Calculations on tetragonal Hf2TiN2O (space group #139) with SevenNet-l3i5 (machine-learned potential) yield an elastic constant C44 of 49.73 GPa, a Poisson's ratio (Hill average) of 0.347, a longitudinal speed of sound in a polycrystal of 5.636 km/s, a transverse speed of sound in a polycrystal of 2.730 km/s and an elastic Debye temperature of 409.6 K.
With MACE-MPA-0 (machine-learned potential), we obtain for tetragonal Sr2TiMoO6 (space group #123) an elastic constant C44 of 73.17 GPa.
Calculations on tetragonal Rh2CoNiAl4 (space group #123) with PET-OMat-S (machine-learned potential) yield an elastic constant C44 of 115.0 GPa and a Poisson's ratio (Hill average) of 0.350.
Calculations on wurtzite indium(III) nitride with LDA yield an elastic constant C44 of 49.20 GPa, a Poisson's ratio (Hill average) of 0.332, a Vickers hardness (empirical estimate) of 8.355 GPa, a longitudinal speed of sound in a polycrystal of 5.569 km/s, a transverse speed of sound in a polycrystal of 2.796 km/s and an elastic Debye temperature of 377.6 K. Experiment gives it a Vickers hardness of 11.2 GPa and a Debye temperature of 660 K (wurtzite, calorimetric, calorimetry). Experiment gives InN (P63mc) a C44 of 55 GPa (film, grazing-incidence inelastic x-ray scattering).
With PET-MAD-S 1.6 (machine-learned potential), we obtain for trigonal ordered AlSb0.75As0.25 (space group #156) an elastic constant C44 of 24.56 GPa.
With PET-MAD-S 1.6 (machine-learned potential), we obtain for hexagonal Sn3Sb4 (space group #176) an elastic constant C44 of 6.95 GPa.
With MACE-MPA-0+D3(BJ) (machine-learned potential), we obtain for rhombohedral BiSb3SeTe5 (space group #160) an elastic constant C44 of 25.38 GPa.
Calculations on tetragonal FePt2Li (space group #123) with MACE-MPA-0 (machine-learned potential) (remark: not the ground state) yield an elastic constant C44 of 86.08 GPa, a Poisson's ratio (Hill average) of 0.327, a longitudinal speed of sound in a polycrystal of 4.222 km/s, a transverse speed of sound in a polycrystal of 2.140 km/s and an elastic Debye temperature of 297.9 K.
Calculations on trigonal copper gallium disulfide (space group #156) with MACE-MPA-0 (machine-learned potential) yield an elastic constant C44 of 19.33 GPa.
Calculations on cubic NiTi2 (space group #225) with PBEsol yield an elastic constant C44 of 5.19 GPa, a Poisson's ratio (Hill average) of 0.459, a longitudinal speed of sound in a polycrystal of 5.182 km/s, a transverse speed of sound in a polycrystal of 1.421 km/s and an elastic Debye temperature of 191.6 K.
Calculations on trigonal GaAl2AsSb2 (space group #156) with PET-OMAD-S (machine-learned potential) yield an elastic constant C44 of 25.56 GPa, a Poisson's ratio (Hill average) of 0.270, a Vickers hardness (empirical estimate) of 4.433 GPa, a longitudinal speed of sound in a polycrystal of 4.515 km/s, a transverse speed of sound in a polycrystal of 2.535 km/s and an elastic Debye temperature of 280.7 K.
With SevenNet-0 (machine-learned potential), we obtain for Zn5HgS6 (space group P3m1) an elastic constant C44 of 22.64 GPa.
With SevenNet-l3i5 (machine-learned potential), we obtain for tetragonal Ba2SnMnO6 (space group #123) (remark: not the ground state) an elastic constant C44 of 84.74 GPa.
With WC, we obtain for fcc palladium an elastic constant C44 of 84.01 GPa, a Poisson's ratio (Hill average) of 0.372, a longitudinal speed of sound in a polycrystal of 4.790 km/s, a transverse speed of sound in a polycrystal of 2.162 km/s and an elastic Debye temperature of 296.3 K. As measured, it has a C44 of 71.37 GPa (single crystal, 293 K, ultrasonic), a Poisson's ratio of 0.394 (fcc, 298 K, annealed), a longitudinal speed of sound of 4.68 km/s (polycrystal), a transverse speed of sound of 1.9 km/s (fcc) and a Debye temperature of 275 K (fcc, calorimetric, approximate).
With PBE, we obtain for cubic Ag3Hg (space group #221) (on the lattice of Ti3Hg) an elastic constant C44 of 47.04 GPa, a Poisson's ratio (Hill average) of 0.382, a longitudinal speed of sound in a polycrystal of 3.597 km/s, a transverse speed of sound in a polycrystal of 1.574 km/s and an elastic Debye temperature of 202.8 K.
With PET-OMAD-S (machine-learned potential), we obtain for rhombohedral ordered MgS0.5Te0.5 (space group #160) an elastic constant C44 of 10.15 GPa, a Poisson's ratio (Hill average) of 0.358, a longitudinal speed of sound in a polycrystal of 4.369 km/s, a transverse speed of sound in a polycrystal of 2.056 km/s and an elastic Debye temperature of 228.2 K.